Calculated properties

GaBPSb (P3m1), biaxially strained by -1.6% in the (10-10) plane by PET-MAD-S 1.6 (machine-learned potential) → energy relative to the unstrained cell 6.525 meV/atom, mean in-plane stress, positive in tension -3.564 GPa
ZrNiSi4 (P2/c) by GGA-PBEsol → density of states within about 0.4 eV of the Fermi level 0.303 states/eV per atom
CdZnCl2Br2 (Cm) by HSE06@PBE → computed smallest direct gap 4.491 eV
Ag3CuI4 (P-43m), biaxially strained by +1.6% in the (110) plane by r²SCAN (remark: doubtful: it includes the strain energy of another functional's geometry) → energy relative to the unstrained cell 4.308 meV/atom
Pt5Pd3Si8 (Pm), pressure: 4.5 GPa by GGA-PBEsol → volume 14 Å³/atom
α-quartz-type GaAsO4 (P3_121), biaxially strained by +1.6% in the (10-10) plane by PET-MAD-S 1.6 (machine-learned potential) → volume 14 Å³/atom; vs expt.: unstrained GaAsO4 (P3121): volume 13.61 Å³/atom (173 K, diffraction)
V2AuGa (P4/mmm) by GGA-PBEsol (remark: doubtful) → formation energy -0.1 eV/atom
Ge5SiN8 (I-4) by GGA-PBEsol → lattice constant a 6.774 Å, lattice constant c 6.716 Å, density 5.423 g/cm³, mean distance to the nearest neighbour 1.807 Å, shortest distance from Ge to its first shell of neighbours 1.834 Å, longest distance from Ge to its first shell of neighbours 1.863 Å
LaSbN2Br2 (Pmm2) by PET-OMat-S (machine-learned potential) (remark: doubtful: it includes the strain energy of another functional's geometry) → formation energy -0.6 eV/atom
AgInTe2 (P-4m2) by r2SCAN+D4 → formation energy -0.3 eV/atom; vs expt.: AgInTe2 (I-42d): formation enthalpy -115.1 kJ/mol, or -0.2982 eV/atom (powder, 298 K, solid-state EMF at 420-489 K)
SnCd2Se2Te (P-3m1) by RPBE → density of states within about 0.2 eV of the Fermi level 0.120 states/eV per atom
B2 AuZn, biaxially strained by -1.2% in the (001) plane by GGA-PBEsol → density 14.27 g/cm³, mean distance to the nearest neighbour 2.707 Å, shortest distance from Zn to its first shell of neighbours 2.707 Å, longest distance from Zn to its first shell of neighbours 2.707 Å, strain normal to the (001) plane 2.033 %
WC-type MoN (P-6m2), -1% uniaxial strain along [1-100] by GGA-PBEsol (remark: without LO-TO splitting) → highest zone-center phonon frequency 515 cm-1
TaW2HfS8 (P-6m2) by PBE+D3(BJ) → density of states within about 0.4 eV of the Fermi level 0.270 states/eV per atom
GaAlB2N4 (P-6m2) by MACE-MPA-0+D3(BJ) (machine-learned potential) → lowest optical phonon at the zone centre (negative if imaginary) -268.2 cm⁻¹
TiSiN2O (Cc), biaxially strained by -1.2% in the (001) plane by GGA-PBEsol → volume 14 Å³/atom